First-principles data

* ordered Cs0.5RbKLi0.5Bi (R-3m): MACE-MPA-0 (machine-learned potential) Hill-averaged shear modulus G_H 5.30 GPa, VRH-averaged elastic modulus E 13.92 GPa, elastic modulus C11 21.63 GPa, elastic modulus C12 8.84 GPa, elastic modulus C13 5.05 GPa, elastic modulus C33 31.32 GPa
* Zr2Hf5N2 (C2/m), B_N, 1 of 8 replaced: HSE (remark: doubtful: it includes the strain energy of another functional's geometry) energy of substitution 2.7 eV
* Zr2PdZn2 (P4/mbm), (100) surface, 10.0 Å film: HSE (remark: doubtful: it includes the strain energy of another functional's geometry) surface energy per unit area 1.6 J/m²
* CdCo2F6 (P-31m), (11-20) surface, 10.3 Å film: HSE magnetic moment per atom 0.7 μB/atom
* Ga4HgAs4S(11-20) surface (R3m), 8.0 Å thick film: r²SCAN+rVV10 (remark: doubtful: it includes the strain energy of another functional's geometry) surface energy per unit area 0.7 J/m²
* Fe2CuS3 (Pnma), neutral V_Cu, relative to the pure elements, supercell of 24 atoms: vdW-DF-C09 (remark: doubtful: it includes the strain energy of another functional's geometry) ΔE_f 0.5 eV
* RhKTe2(10-10) surface (P-3m1), 10.6 Å thick film: HSE theoretical smallest direct gap 0.919 eV
* PbCdSe2 (C2/m), Al substituting for Pb (site 1 of 2), 1 in 12: GGA-PBEsol theoretical maximum gap around the Fermi energy 0.395 eV, theoretical energy separation between the highest filled and lowest empty states 0.000 eV
* ordered ZnSnP0.5As1.5 (C2), Cd_Zn, 1 of 12 replaced: HISS theoretical maximum gap around the Fermi energy 1.315 eV, theoretical energy separation between the highest filled and lowest empty states 1.315 eV
* ordered Ga0.25Al0.75P0.5As0.5 (Amm2): MS-PBEl average volume per atom 22 A^3/atom
* Sb2SeTe2 (P-1): rVV10 (remark: without LO-TO splitting) highest phonon wavenumber at q = 0 (without LO–TO splitting) 168 cm-1 [experimental value: Sb2SeTe2 (rhombohedral tetradymite-type, R-3m): highest zone-centre phonon = 168 cm⁻¹ (300 K, polarised micro-Raman)]
* SnZnNa2S4 (I-42m): HSE hole conductivity effective mass (directional harmonic mean) 1.597 mₑ
* Ti3Nb2 (I4/mmm): HSE theoretical VBM–CBM gap 0.0 eV
* Ga4Au2Sr3(110) surface (C2/m), 8.3 Å thick film: GGA-PBEsol surface energy per unit area 0.8 J/m²
* PtMn5C2 (Immm): HSE average volume per atom 13 A^3/atom
* Zr6MnSi2 (P31m): r²SCAN+rVV10 density of states within about 0.4 eV of the Fermi energy 0.991 states/eV per atom
* In4Co2La3 (P3), Hg_In (next to 3 In and 6 La), 1 of 12 replaced: r²SCAN+SOC (remark: doubtful: a reported test of magnetic order or of stability may not show what is said of it) density of states within about 0.4 eV of the Fermi energy 0.765 states/eV per atom
* stannite-type ZnCu2GeTe4, Co_Cu, 1 of 8 replaced: r²SCAN+rVV10 (remark: doubtful: the moment doesn't fit the electron count, so bands are partly filled on this k-mesh) net spin magnetization integrated over the cell 2.379 μB, maximum atom-resolved spin moment 2.149 μB
* RuLaSbO6(11-20) surface (P312), 10.5 Å thick film: HSE ionization potential (IP) 5.9 eV
* SnLa2O(100) surface (P4/nmm), 9.4 Å thick film: r²SCAN workfunction 2.6 eV
* Fe2Cs6O5 (Cm), K_Cs (18-fold site), 1 of 12 replaced: GGA-PBEsol net spin magnetization integrated over the cell 0.000 μB, maximum atom-resolved spin moment 2.963 μB
* ZnPt2LaSi (P4/nmm): r²SCAN formation energy -1.1 eV per atom
* Sc4Mg5 (I4/mmm), In_Mg (next to 8 Mg and 4 Sc), 5% In doping: r²SCAN lattice parameter a 9.440 Å, c-axis lattice parameter 4.723 Å, average nearest-neighbor distance at the 12-coordinate dopant site 3.167 Å, ΔV_atom/V_atom -0.578 %
* ordered PuSe0.25S0.75 (Pm-3m): GGA-PBEsol magnetic moment per atom 2.8 μB/atom